[LDA] KBiZr2Se6 in P4/mmm (remark: doubtful: it includes the strain energy of another functional's geometry): formation energy from the elements = -0.8 eV/atom
[PET-OMAD-S (machine-learned potential)] YSc3Al3N7 in R3m: min. optical phonon freq. at Γ (imag. as negative) = 88.15 cm-1
[PBE+U] CuV2N2O10 in P21/c: largest local spin magnetic moment μ_spin = 0.990 Bohr magnetons
[MACE-MPA-0 (machine-learned potential)] Ca2BiH in P-6m2, at 6 GPa: volume = 30 Å3/atom
[r²SCAN] calcite-type cobalt carbonate, on the lattice of MnCO3: largest local spin magnetic moment μ_spin = 2.635 Bohr magnetons
[rev-vdW-DF2] GeF2 in P42/mnm: ΔE relative to P212121 = 138.9 meV/atom
[GFN1-xTB (tight binding)] fluorite-type CoSi2 in Fm-3m, +0.5% uniaxial strain along [111] (remark: without LO-TO splitting): highest phonon wavenumber at q = 0 (without LO–TO splitting) = 336 cm-1
[r²SCANh] Sr2HfZrO6 in Fm-3m, at 15 GPa: computed smallest valence-to-conduction band gap at the same k-point = 5.120 eV
[LDA] ZnTiMoO6 in Cm: volumetric mass density = 5.010 g/cm³, avg. NN distance rNN = 1.811 Å, lattice constant a = 9.482 Å, unit-cell edge length b = 3.670 Å, unit-cell edge length c = 6.357 Å, cell angle beta (conventional cell) = 113.9 deg
[GGA-PBE] hcp silver in P6_3/mmc: computed VBM–CBM gap = 0.0 eV [observed: Ag (Fm-3m): band gap = 0 eV (a metal, no gap)]
[TPSS] WMo3S8 in P-6m2, -2.4% biaxial strain in the (0001) plane, other dimensions held (remark: doubtful: it includes the strain energy of another functional's geometry): strain energy per atom = 1.987 meV/atom
[PET-MAD-S 1.6 (machine-learned potential)] TlRbPb2I6 in P4/mmm (remark: without LO-TO splitting): highest phonon wavenumber at q = 0 (without LO–TO splitting) = 127 cm-1